[r2SCAN+rVV10] LiSrGa2AlN4 (space group P42/m): net magnetic moment = 0.00 μB per atom
[hybrid DFT (HSE06)] Sr2Cu7O9 (space group #131): formation energy = -1.11 eV per atom
[DFT (r2SCAN)] LaAsO (space group #63): net magnetic moment = 0.00 μB per atom
[r2SCAN+rVV10] (001)-oriented TaSiAs surface (space group #129): surface energy = 1.21 J/m²
[DFT (r2SCAN)] Be2Si6H11 (space group #2): density = 1.05 g/cm³, energy above competing phases = 37 meV/atom, cohesive energy = 3.22 eV/atom
[AMSET without the carriers' screening of phonons (r2SCAN's bands fitted to HSE06's, with spin-orbit coupling)] MgZnAsBr (space group P-3m1), temperature: 900, bands: hse06, carriers: electrons, doping: 19: Seebeck coefficient with 10¹⁹ electrons per cm³ at 900 K by AMSET = -485 μV/K, peak power factor with electrons at 900 K by AMSET = 18.5 μW/(cm K²), peak power factor with electrons at 900 K by AMSET along the best axis = 27.5 μW/(cm K²), ratio of the best axis's peak power factor with electrons at 900 K by AMSET to the worst axis's at that doping = 59.4, peak figure of merit with electrons at 900 K for an assumed lattice = 1.04
[DFT (r2SCAN)] MgTiRuSn (space group #216): formation energy = -0.34 eV per atom
[hybrid DFT (HSE06)] FeTe2 (space group #205): theoretical band gap = 0.00 eV [lab value: FeTe2 (Pnnm): band gap = 0.35 eV (electrical transport)]
[r2SCAN, quasi-harmonic to first order] ScAlO3 (space group #60): mean linear thermal expansion at 300 K by r2SCAN = 3.7 10⁻⁶/K, mean linear thermal expansion from 300 to 1000 K by r2SCAN = 5.2 10⁻⁶/K, mean Grüneisen parameter at 300 K by r2SCAN = 0.69, thermal pressure coefficient at 300 K by r2SCAN = 1.63 MPa/K [lab value: ScAlO3 (Pnma): linear thermal expansion coefficient = 9 10⁻⁶/K (283 to 1373 K, high-temperature X-ray powder diffraction)]
[DFT (r2SCAN)] TlMoS2 (space group #194): spin polarisation of the current, negative for the minority spin = 0.00 %, lowest plasma frequency of any direction = 3.11 eV, highest plasma frequency of any direction = 5.66 eV, resistivity times mean free path = 15.7 10⁻¹⁶ Ω m², resistivity times mean free path, along the best axis = 13.8 10⁻¹⁶ Ω m², resistivity times mean free path, along the worst axis = 22.0 10⁻¹⁶ Ω m²
[r2SCAN+U+rVV10] VF2 (space group #164): largest atomic moment = 2.27 μB, magnetisation = 0.00 T, lead of parallel spins over the best other order = -11 meV per magnetic atom
[r2SCAN, with independent particles] Ga4BiSb3 (space group #31): film's extinction coefficient k at 365 nm = 3.24, film's refractive index n at 365 nm = 3.30
[DFT (r2SCAN)] (010)-oriented La3CuAs2Te2 surface (space group #43): surface energy = 0.78 J/m²
[DFT (r2SCAN)] La2Zn17 (space group #166): resistivity at 300 K = 20.4 μΩ cm
[DFT (r2SCAN)] KNbO2 (space group #187): shear modulus = 96 GPa, Young's modulus = 238 GPa
[r2SCAN+rVV10] Cu2InSbS4 (space group #36): volume = 21.3 Å³ per atom